At the r²SCAN level, a (100) slab of CaPd₂As₂ (thickness t ≈ 9 Å (ordered-cell indices)) shows a vacuum work function of 4.15 eV.
According to DFT-LDA, an In₂Ga₃N₂As₃(100) slab (Imm2, #44) (5.8 Å thick film) has a vacuum work function of 4.76 eV.
According to r²SCAN, a Ru₂PSb(100) slab (Pmn2₁, #31) (7.9 Å thick film) has a vacuum work function of 4.77 eV.
At the GGA-PBE level, a rock-salt TaC(001) slab (Fm3̄m, #225) (4.5 Å thick film) shows a vacuum work function of 3.29 eV. Experimentally, the (001) surface of TaC (Fm-3m) has a work function of 4.3 eV ((001) face, experiment quoted from Aizawa).
At the GGA-PBE level, a SiNb₂N₃(101̄0) slab (P3̄m1, #164) (7.4 Å thick film) shows a vacuum work function of 3.81 eV.
According to DFT-LDA, the neutral indium vacancy (V_In) (4-fold site) in a sheet of ZnIn₂S₄ (28 atoms per supercell) (remark: doubtful) has a vacuum work function of 6.93 eV.
According to GGA-PBEsol, a cubic Mo₄GaS₈(001) slab (9.7 Å thick film) has a vacuum work function of 5.02 eV.
According to GGA-PBE, the (0001) surface of δ-Al3Ni2 (P-3m1) (4.9 Å film) has a vacuum work function of 4.43 eV.
According to r²SCAN, a Si₂CGe(112̄0) slab (R3m, #160) (10.1 Å thick film) has a vacuum work function of 4.57 eV.
According to GGA-PBEsol, an Ag₃Cd(0001) slab (P6₃/mmc, #194) (9.5 Å thick film) has a vacuum work function of 4.61 eV.
According to GGA-PBE, a TiGeSi(100) slab (Fdd2, #43) (3.7 Å thick film) has a vacuum work function of 3.97 eV.
According to GGA-PBEsol, the (111) surface of AuCu3-type YSn3 (Pm-3m) (10.7 Å film) has a vacuum work function of 3.94 eV.
According to r²SCAN, the (001) surface of AgCu6 (C2/m) (5.7 Å film) has a vacuum work function of 4.37 eV.
According to GGA-PBE, a (010) film of CaZrSi2 (about 8 Å thick (on the ordered crystal's own axes), with La for the outermost Ca) has a vacuum work function of 3.31 eV.
At the PBE+D3(BJ) level, a sheet of α-AgF2 (Pbca) (2 layers) shows a vacuum work function of 6.85 eV.
According to GGA-PBEsol, a sheet of 3R-NbS2 (R3m) (2 layers) has a vacuum work function of 6.26 eV.
According to DFT-LDA, an YSc(112̄0) slab (P6̄m2, #187) (5.2 Å thick film) has a vacuum work function of 3.15 eV.
At the optB88-vdW level, a Nb₂AsP(010) slab (Imm2, #44) (6.8 Å thick film) shows a vacuum work function of 4.87 eV.
At the GGA-PBE level, a SrInAl₂Sb(112̄0) slab (P3m1, #156) (6.8 Å thick film) shows a vacuum work function of 3.63 eV.
According to GGA-PBEsol, a Ta₃Cu(111) slab (Pm3̄m, #221) (4.6 Å thick film) has a vacuum work function of 4.59 eV.
According to r2SCAN+rVV10, a PdNiSi₂(100) slab (Pmn2₁, #31) (6.8 Å thick film) has a vacuum work function of 4.75 eV.
According to GGA-PBEsol, a B33 ZrNi(001) slab (6.1 Å thick film) has a vacuum work function of 3.31 eV.
According to GGA-PBE, the (100) surface of TiFeSb4 (I422) (10.0 Å film) has a vacuum work function of 4.64 eV.
According to r²SCAN, a Pt₃Hg(111) slab (Pm3̄m, #221) (9.2 Å thick film) has a vacuum work function of 5.16 eV.